Computed values

Q: What does DFT-PBEsol give for VRh$_{6}$In (P4/mmm, No. 123)?
A: The cell volume per atom is 14 Å3/atom.

Task: estimate the DFT-r2SCAN result for PdAuIn (I4mm, No. 107) (uniaxially strained by -0.75% along [001]).
Answer: cell volume per atom 18 Å3/atom

Q: What does DFT-r2SCAN give for La$_{2}$NiSnO$_{6}$ (P4/mmm, No. 123)?
A: The cell volume per atom is 13 Å3/atom.

Q: What does rVV10 give for Kr (Fm-3m) (at 2 GPa)?
A: The cell volume per atom is 35 Å3/atom.

Q: What does DFT-PBEsol give for LiTiZr$_{2}$O$_{6}$ (I4/m, No. 87)?
A: The cell volume per atom is 10 Å3/atom.

Q: What does DFT-PBEsol give for Hf$_{3}$NbO$_{8}$ (Cmmm, No. 65) (uniaxially strained by +1.5% along [010])?
A: The cell volume per atom is 11 Å3/atom.

Task: estimate the DFT-PBEsol result for BaSrPb2S4 (P2/m).
Answer: cell volume per atom 28 Å3/atom

Task: estimate the PET-OMat-S (machine-learned potential) result for A15 Cr$_{3}$Ir (biaxial ε$_{∥}$ = +1.5%, (001) plane).
Answer: cell volume per atom 13 Å3/atom
Experimentally, unstrained Cr3Ir (Pm-3n) has a volume of 12.85 Å³/atom (diffraction).

Task: estimate the PET-OMat-S (machine-learned potential) result for Ru$_{2}$PdNi$_{3}$GeSi$_{2}$ (Ama2, No. 40).
Answer: cell volume per atom 13 Å3/atom

Q: What does DFT-PBEsol give for D0a NbPt$_{3}$ (biaxial ε$_{∥}$ = -0.5%, (001) plane)?
A: The cell volume per atom is 15 Å3/atom.
When unstrained NbPt3 (P21/m) is measured, the volume is 15.35 Å³/atom (diffraction).

Task: estimate the DFT-PBEsol result for Sc$_{8}$AsPBi$_{6}$ (Immm, No. 71) (biaxial ε$_{∥}$ = +1%, (100) plane).
Answer: cell volume per atom 25 Å3/atom

Task: estimate the DFT-PBEsol result for Nb$_{2}$WSi$_{3}$C$_{6}$ (P3m1, No. 156).
Answer: cell volume per atom 12 Å3/atom